According to r2SCAN, Cs₃Au₇ intermetallic (space group #65) has a mean atomic volume of 29 Å³ per atom.
According to r2SCAN, Ca₃Ga₂Si₂ (calcium gallium silicide) (space group #71) has a mean atomic volume of 24 Å³ per atom.
At the r²SCAN+rVV10 level, Si(SeO4)2 (space group C2/c) shows a mean atomic volume of 13 Å³ per atom.
According to r2SCAN, α-MnTe (space group P63/mmc) has a mean atomic volume of 24 Å³ per atom. As measured, it has a volume of 26.62 Å³/atom (diffraction).
According to r²SCAN+rVV10, Pb₃CdSe₄ (lead cadmium selenide) (space group #166) has a mean atomic volume of 27 Å³ per atom.
According to r2SCAN, anosovite-type Ta₃N₅ has a mean atomic volume of 13 Å³ per atom. Experiment gives Ta3N5 (Cmcm) a volume of 12.73 Å³/atom (diffraction).
According to r2SCAN, Th₂AlH₄ (thorium aluminum hydride) (space group #140) has a mean atomic volume of 14 Å³ per atom.
According to r²SCAN+rVV10, Ag₄SnSe₄ (silver tin selenide) (space group #63) has a mean atomic volume of 25 Å³ per atom.
According to r2SCAN, MgBe13 (space group Fm-3c) has a mean atomic volume of 9 Å³ per atom.
At the r²SCAN+rVV10 level, LiSr₃Cd intermetallic (space group #63) shows a mean atomic volume of 38 Å³ per atom.
At the r2SCAN level, Nb₂Co₃Si Laves phase shows a mean atomic volume of 13 Å³ per atom.
At the PBEsol level, Li₁₁TiP₅ (lithium titanium phosphide) (space group #8) shows a mean atomic volume of 15 Å³ per atom.
At the HSE06+D3 level, H1 In1 O2 (space group #31) shows a mean atomic volume of 10 Å³ per atom. Experiment gives it a volume of 9.80 Å³/atom (diffraction).
According to r2SCAN, Zn₃Sb₂ (zinc antimonide) (space group #115) has a mean atomic volume of 24 Å³ per atom.
According to HSE06, ordered Mg₀.₂₅Zn₀.₇₅Se (space group #121) has a mean atomic volume of 24 Å³ per atom.
According to r2SCAN, MgIr₇ intermetallic (space group #225) has a mean atomic volume of 14 Å³ per atom.
According to r2SCAN, CaFe2O4 (space group Pnma) has a mean atomic volume of 11 Å³ per atom.
According to r²SCAN+rVV10, Er₂GaS (erbium gallium sulfide) (space group #63) has a mean atomic volume of 21 Å³ per atom.
According to r²SCAN+U, Cr2 Ge1 O8 Te1 (space group #65) has a mean atomic volume of 10 Å³ per atom.
According to r²SCAN+rVV10, MgB (magnesium boride) (space group #166) has a mean atomic volume of 13 Å³ per atom.
At the r2SCAN level, ZrNb₃In₂C₂ (zirconium niobium indium carbide) (space group #156) shows a mean atomic volume of 16 Å³ per atom.
According to r²SCAN+rVV10, Ba₃ZnGa intermetallic (space group #63) has a mean atomic volume of 39 Å³ per atom.
According to r2SCAN, Sr₅Nb₃O₁₃ (strontium niobium oxide) (space group #176) has a mean atomic volume of 17 Å³ per atom.
At the r2SCAN level, Ge1 O5 Sn1 Sr1 (space group #15) shows a mean atomic volume of 14 Å³ per atom.
At the r2SCAN level, PdAl4Si (space group R-3m) shows a mean atomic volume of 17 Å³ per atom.
According to r2SCAN, HoNiCu4 (space group Cmmm) has a mean atomic volume of 14 Å³ per atom.
According to r2SCAN, L12 Mg₃In (space group #221) has a mean atomic volume of 22 Å³ per atom.
According to PBEsol, HgBiSb (mercury bismuth antimonide) (space group #8) has a mean atomic volume of 29 Å³ per atom.
According to r2SCAN, cubic perovskite SrFeO3 (space group Pm-3m) has a mean atomic volume of 11 Å³ per atom.
At the HSE06 level, Tl2CdGeTe4 (space group I-42m) shows a mean atomic volume of 33 Å³ per atom. Experiment gives it a volume of 31.08 Å³/atom (175 K, diffraction).
At the r²SCAN+rVV10 level, RbCd₄P₃ (rubidium cadmium phosphide) (space group #166) shows a mean atomic volume of 25 Å³ per atom.
At the r2SCAN level, TaW₇ intermetallic (space group #123) shows a mean atomic volume of 16 Å³ per atom.